In the lab, unstrained BaO3Ti (P4mm) shows a volume of 12.85 Å³/atom (diffraction). We ran rigid-ion Morse (force field) on tetragonal perovskite BaO3Ti (ε_biax = -1.6% in the (110) plane) (remark: doubtful) and found that its volume per atom is 12.5 Å3/atom.

We ran PBEsol on Sc3In2AlN6 (space group Amm2) and found that its volume per atom is 11.3 Å3/atom.